Calculated properties

formula	space group	case	method	remark	volume per atom [Å3/atom]	observed
ordered In0.5Ga0.5P	P3m1	-3% biaxial strain in the (0001) plane	PBEsol	-	21.7	-
C4H6O2	Fdd2	at 2 GPa	MACE-MPA-0+D3(BJ) (machine-learned potential)	doubtful: it relaxed to a cell whose proportions differ from the given one's by over 8%	8.8	-
V8TaZr3	R3m	-	HSE06	-	15.9	-
Co2Al3Mo3	Pmm2	-	MACE-MPA-0 (machine-learned potential)	-	13.9	-
ScLuC3N6	R3	-	r2SCAN	-	14.4	-
Al3Mn4Ta	P4/mmm	-	HSE06	doubtful	15.7	-
MgPb3Se4	R-3m	-	HSE06	-	27.1	-
tetraarsenic trisulfide	R-3m	-	LDA	doubtful: it relaxed to a cell whose proportions differ from the given one's by over 8%	19.8	As4S3 (Pnma): volume 26.28 Å³/atom (diffraction)
Ti5Ge	P-62m	-	r²SCAN+rVV10	-	16.4	-
CoMoB2	Pnma	-	PBEsol	-	9.0	-
NiSc2B4	Ibam	-	SevenNet-l3i5 (machine-learned potential)	-	12.3	-
PbHfSe3	Amm2	-	PBEsol	-	28.2	-
ReIr3	P63/mmc	-	r2SCAN	-	14.2	-
Hf2Si3C5	I-4m2	-	PBEsol	-	12.3	-
Pt2GeSi	Pmma	-	PBEsol	-	15.0	-
CdO	P63mc	at 8 GPa	PBEsol	-	15.2	CdO (Fm-3m) at ambient pressure: volume 12.95 Å³/atom (diffraction)
TaN	P-62m	-	SCAN	-	11.3	volume 11.34 Å³/atom (diffraction)
rhombohedral diarsenic tritelluride	-	-	SCAN+rVV10	-	27.7	As2Te3 (C2/m): volume 28.45 Å³/atom (diffraction)
CdNi4Hf	F-43m	-	HISS+SOC	-	13.0	-
Zn2Mg2CaSrGe4	C222	-2% uniaxial strain along [001]	PET-OMAD-S (machine-learned potential)	-	20.5	-
ordered Sc2Te0.5Se2.5	C2	+3.6% uniaxial strain along [100]	r2SCAN	-	25.7	-
AlCrF6	P4/mmm	P4/mmm order with 33% unlike pairs	SevenNet-0 (machine-learned potential)	-	13.4	-
hexachlorobenzene (perchlorobenzene)	-	-	HSE06+D3(BJ)	-	19.2	-
YScN2	C2/m	-4.5% uniaxial strain along [010]	r2SCAN	-	12.7	-
Mg3IrO6	R-3	-1% biaxial strain in the (0001) plane	r2SCAN	-	10.7	-
Al8Cu	I4/mmm	-	EAM (force field)	-	16.1	-
Pb2HfSnO6	Fm-3m	-	LDA	-	13.5	-
SnNiAg	F-43m	-	r2SCAN	-	18.2	-
ordered GaSb0.5As0.5	P-6m2	-	SevenNet-l3i5 (machine-learned potential)	-	22.5	-
PdHF6	C2/m	-	r²SCAN+D3(BJ)	doubtful	11.5	-
TeAs2	P-3m1	+0.75% uniaxial strain along [1-100]	r²SCAN+D3(BJ)	-	24.7	-
Ti3MgC	Pm-3m	-	WC	-	15.0	-